DFT results

- cubic nitrogen dioxide: HSE06+D3(BJ) cell volume per atom 13.8 Å^3/atom; vs experimental value: volume 12.94 Å³/atom (100 K, diffraction)